First-principles data

Compound & Space group & observed & Method & Cell volume per atom [Å^3/atom] \\
\hline
LAO (LaAlO3) & Imma, orthorhombic & LaAlO3 (Pm-3m): volume = 11.08 Å³/atom (diffraction) & MACE-MPA-0 (machine-learned potential) & 11.2 \\